First-principles data

Within DFT-LDA, Mo2 Nb1 Ti1 [C2/m, no. 12] (+4.5% shear, axes [001] and [010]) is found to have a DOS near EF (about ±0.2 eV) of 1.046 states/eV per atom, a Fermi velocity averaged over the Fermi surface of 4.796 10⁵ m/s, a strain energy of 7.975 meV/atom and a τ of 3.647 GPa.

WHfO4 [Cmmm] (-1.2% biaxial strain in the (001) plane) was studied in WC, where its DOS near EF (about ±0.2 eV) equals 0.761 states/eV per atom.

Ag1 Au1 Mg2 [Fm-3m, no. 225] (under biaxial strain of +3% in the (111) plane, other dimensions fixed) was studied in r2SCAN+rVV10, where its DOS near EF (about ±0.2 eV) equals 0.256 states/eV per atom and its Fermi velocity averaged over the Fermi surface equals 13.24 10⁵ m/s.

Within r²SCAN, mercurous nitrate (HgNO3) [R3m, no. 160] is found to have a DOS near EF (about ±0.2 eV) of 0.246 states/eV per atom.

indium (In) [Im-3m, no. 229] was studied in LAK, where its DOS near EF (about ±0.2 eV) equals 0.497 states/eV per atom and its Fermi velocity averaged over the Fermi surface equals 14.26 10⁵ m/s.

Hf2Si3C3Sn2 [R3m] (on the lattice of Pb2Si3C3Sn2) was studied in DFT-LDA, where its DOS near EF (about ±0.2 eV) equals 0.478 states/eV per atom.

Within GGA-PBE, Cu3 Mg1 S3 Se1 [Pm, no. 6] is found to have a DOS near EF (about ±0.2 eV) of 0.781 states/eV per atom.

Li1 S6 Ti3 [P-3m1, no. 164] (under biaxial strain of +3% in the (0001) plane, other dimensions fixed) was studied in r²SCAN, where its DOS near EF (about ±0.2 eV) equals 0.446 states/eV per atom.

Within DFT-LDA, tungsten dioxide (WO2) [Fm-3m, no. 225] is found to have a DOS near EF (about ±0.2 eV) of 1.374 states/eV per atom, a Fermi velocity averaged over the Fermi surface of 2.204 10⁵ m/s and a total-energy difference E − E_P63/mmc of 447.3 meV/atom.

Within GGA-PBEsol, In3Ga2Sb5 [R3m] (-2% biaxial strain in the (0001) plane) is found to have a DOS near EF (about ±0.2 eV) of 0.034 states/eV per atom, a strain energy of 7.924 meV/atom and an average in-plane normal stress (+ tensile, − compressive) of -2.008 GPa.

C1 Hf1 N2 Ti2 [P3m1, no. 156] ((0001) biaxial strain, ε = +2.4%) was studied in GGA-PBEsol, where its DOS near EF (about ±0.2 eV) equals 0.347 states/eV per atom, its strain energy equals 20.03 meV/atom and its average in-plane normal stress (+ tensile, − compressive) equals 12.50 GPa.

SnPb2Ge3 [I-4m2] was studied in PBE+D3(BJ), where its DOS near EF (about ±0.2 eV) equals 0.159 states/eV per atom.

Within GGA-PBE, Hg1 In1 [R-3m, no. 166] is found to have a DOS near EF (about ±0.2 eV) of 0.442 states/eV per atom and a Fermi velocity averaged over the Fermi surface of 11.89 10⁵ m/s.

nickel oxide (NiO) [Fm-3m, no. 225] was studied in GGA-PBEsol (remark: not the ground state), where its DOS near EF (about ±0.2 eV) equals 0.870 states/eV per atom, its Fermi velocity averaged over the Fermi surface equals 3.622 10⁵ m/s, its spin polarization near EF equals -20.33 %, its Voigt–Reuss–Hill shear modulus equals 52.91 GPa, its Young's modulus (Voigt–Reuss–Hill average) equals 145.1 GPa and its C11 equals 269.3 GPa. Measurements on NiO (Fm-3m) find a shear modulus of 84 GPa (298 K, fully dense), a Young's modulus of 220 GPa (298 K, fully dense) and a C11 of 271 GPa (298 K, ultrasonic).

Within DFT-LDA, beryllium (Be) [P63/mmc, no. 194] (remark: doubtful) is found to have a DOS near EF (about ±0.2 eV) of 0.058 states/eV per atom.

Within PW91, Ge1 Ni1 Pd1 [P4/nmm, no. 129] is found to have a DOS near EF (about ±0.2 eV) of 0.168 states/eV per atom.

Within r2SCAN+SOC, Mo1 Te4 Ti1 [P-6m2, no. 187] (under biaxial strain of +2.4% in the (0001) plane, other dimensions fixed) is found to have a DOS near EF (about ±0.2 eV) of 0.252 states/eV per atom.

Ba2 Hf2 I3 P3 [P-6m2, no. 187] was studied in MS2, where its DOS near EF (about ±0.2 eV) equals 0.217 states/eV per atom.

B1 Pt3 Sc1 [Pm-3m, no. 221] (constrained to the ScRh3B lattice) was studied in SCAN (remark: doubtful: the average over energy may be far from the value at the Fermi level itself, and can even change the other way), where its DOS near EF (about ±0.2 eV) equals 0.543 states/eV per atom.

Al3 Cu1 [P4/mmm, no. 123] was studied in PBEsol+SOC, where its DOS near EF (about ±0.2 eV) equals 0.294 states/eV per atom and its Fermi velocity averaged over the Fermi surface equals 11.03 10⁵ m/s.

Nb1 O1 Te1 [Cmmm, no. 65] was studied in WC, where its DOS near EF (about ±0.2 eV) equals 0.721 states/eV per atom.

Within GGA-PBE, C3 Pb3 Sn2 Ti2 [P3m1, no. 156] is found to have a DOS near EF (about ±0.2 eV) of 0.727 states/eV per atom, a spin polarization near EF of 25.43 % and a maximum local spin moment of 1.015 μB.

Within PW91, ZrSi [Fm-3m] is found to have a DOS near EF (about ±0.2 eV) of 0.249 states/eV per atom, a Fermi velocity averaged over the Fermi surface of 4.400 10⁵ m/s, a Voigt–Reuss–Hill shear modulus of 47.37 GPa, a Young's modulus (Voigt–Reuss–Hill average) of 125.0 GPa, a C11 of 271.0 GPa and a C12 of 37.44 GPa.

HfSi [Cmmm] was studied in GGA-PBE, where its DOS near EF (about ±0.2 eV) equals 0.379 states/eV per atom and its Fermi velocity averaged over the Fermi surface equals 5.503 10⁵ m/s.

Hf2 Mo1 Si4 Ti1 [Pmmm, no. 47] (under 9 GPa pressure) was studied in revPBE (remark: doubtful), where its DOS near EF (about ±0.2 eV) equals 0.558 states/eV per atom.

Within GGA-PBEsol, a sheet of HfZrSn2Se8 (+3% biaxial strain in its plane) (remark: doubtful) is found to have a DOS near EF (about ±0.2 eV) of 0.197 states/eV per atom.

Within WC, Heusler MnCo2Si (under 5 GPa pressure) is found to have a DOS near EF (about ±0.2 eV) of 0.298 states/eV per atom, a Fermi velocity averaged over the Fermi surface of 5.203 10⁵ m/s, a spin polarization near EF of 97.03 % and a maximum local spin moment of 2.840 μB. Measurements on MnCo2Si (Heusler, Fm-3m) at ambient pressure find an ordered moment of 3.57 μB (for Mn).

Within GGA-PBE, rock-salt silicon carbide is found to have a DOS near EF (about ±0.2 eV) of 0.151 states/eV per atom, a Fermi velocity averaged over the Fermi surface of 5.056 10⁵ m/s and a total-energy difference E − E_R3m of 743.0 meV/atom.

La1 Pd3 [Pm-3m, no. 221] (constrained to the ScPd3 lattice) was studied in RPBE, where its DOS near EF (about ±0.2 eV) equals 0.211 states/eV per atom and its Fermi velocity averaged over the Fermi surface equals 8.128 10⁵ m/s.

tungsten digermanide (WGe2) [I4/mmm, no. 139] was studied in r²SCAN, where its DOS near EF (about ±0.2 eV) equals 0.242 states/eV per atom and its Fermi velocity averaged over the Fermi surface equals 4.624 10⁵ m/s.

Within optB88-vdW, hcp Li [P63/mmc] (+1% uniaxial strain along [11-20]) is found to have a DOS near EF (about ±0.2 eV) of 0.487 states/eV per atom, a Fermi velocity averaged over the Fermi surface of 7.649 10⁵ m/s, a strain energy of 0.075 meV/atom and an applied uniaxial stress (σ > 0 for tension) of 0.097 GPa.

Within r²SCAN, ordered Si0.5Ge0.5 [P63/mmc, no. 194] (remark: doubtful) is found to have a DOS near EF (about ±0.2 eV) of 0.331 states/eV per atom.